First-principles data

tetragonal Be₄PbAs₃ (P4/mmm) by DFT-r2SCAN -> formation enthalpy -0.1 eV atom⁻¹
hexagonal Th₃PtCd₅ (P-62m) by DFT-r2SCAN -> formation enthalpy -0.4 eV atom⁻¹
tetragonal Nb₅VTe₄ (P4/mmm) by r2SCAN+rVV10 -> formation enthalpy -0.4 eV atom⁻¹
tetragonal Ac₂Hg₂TlGa₅ (P-4m2) by DFT-r2SCAN -> formation enthalpy -0.5 eV atom⁻¹
hexagonal Mg₂AuAl₃ (P6₃/mmc) by DFT-PBEsol -> formation enthalpy -0.3 eV atom⁻¹
alpha-LiMgN (F-43m) by rev-vdW-DF2 -> formation enthalpy -0.8 eV atom⁻¹
monoclinic Sb₄O₅Br₂ (P2₁/c) by DFT-r2SCAN -> formation enthalpy -1.3 eV atom⁻¹
NbS3 (P21/m) by rev-vdW-DF2 -> formation enthalpy -0.9 eV atom⁻¹
hexagonal AgHgNO₃ (P-6m2) by HSE06+D3 -> formation enthalpy -0.1 eV atom⁻¹
hexagonal MnCoGe (P6₃/mmc) by DFT-r2SCAN -> formation enthalpy -0.2 eV atom⁻¹
rhombohedral BaPaP₂ (R-3m) by DFT-r2SCAN -> formation enthalpy -1.4 eV atom⁻¹
tetragonal Pt₅AgP (P4/mmm) by r2SCAN+rVV10 -> formation enthalpy -0.2 eV atom⁻¹
hexagonal BaAgSb (P6₃/mmc) by r2SCAN+rVV10 -> formation enthalpy -0.9 eV atom⁻¹
cubic NaMgCoH₆ (F-43m) by DFT-r2SCAN -> formation enthalpy -0.3 eV atom⁻¹
tetragonal Zr₂Cu by DFT-PBE -> formation enthalpy -0.1 eV atom⁻¹ [lab value: formation enthalpy = -33 kJ/mol (by calorimetry)]
cubic LiSc₂Os (Fm-3m) by DFT-r2SCAN -> formation enthalpy -0.3 eV atom⁻¹
hexagonal Lu₃Mg₃RhPd₂ (P-62m) by DFT-PBE -> formation enthalpy -0.7 eV atom⁻¹
BeBrCl (C2/m) by PBE+D3 -> formation enthalpy -1.2 eV atom⁻¹
monoclinic ThCN (C2/m) by r2SCAN+rVV10 -> formation enthalpy -1.2 eV atom⁻¹
GeF2 (P212121) by r2SCAN+rVV10 -> formation enthalpy -2.2 eV atom⁻¹ [lab value: formation enthalpy = -157.3 kcal/mol, or -2.274 eV/atom (single crystal, 298 K, fluorine bomb calorimetry)]
monoclinic BrCl (C2/m) by r2SCAN+rVV10 -> formation enthalpy -0.1 eV atom⁻¹
tetragonal CaZnSb₂ (I4/mmm) by r2SCAN+rVV10 -> formation enthalpy -0.6 eV atom⁻¹
monoclinic Sr₂Ca₂SnSe₅ (C2) by DFT-r2SCAN -> formation enthalpy -1.9 eV atom⁻¹
tetragonal Ta₂NiH₂ (I4cm) by DFT-r2SCAN -> formation enthalpy -0.2 eV atom⁻¹
hexagonal Li₃Lu₃Si₂C (P-62m) by DFT-r2SCAN -> formation enthalpy -0.4 eV atom⁻¹
tetragonal LaNi₂B₂C (I4/mmm) by DFT-PBEsol -> formation enthalpy -0.5 eV atom⁻¹
cubic PdSb₂ (Fm-3m) by DFT-PBEsol -> formation enthalpy -0.3 eV atom⁻¹
orthorhombic Mg(OH)F (Pnma) by r2SCAN+rVV10 -> formation enthalpy -2.7 eV atom⁻¹
hexagonal Li₂O₂ (P-62m) by DFT-r2SCAN -> formation enthalpy -1.5 eV atom⁻¹ [lab value: Li2O2 (P63/mmc): formation enthalpy = -633 kJ/mol (298 K)]
rhombohedral CaLa₂GeCl₄ (R-3m) by r2SCAN+rVV10 -> formation enthalpy -2.3 eV atom⁻¹
cubic MoRuGe (F-43m) by DFT-r2SCAN -> formation enthalpy -0.1 eV atom⁻¹
monoclinic HgCrO₄ (P2₁/c) by r2SCAN+rVV10 -> formation enthalpy -1.4 eV atom⁻¹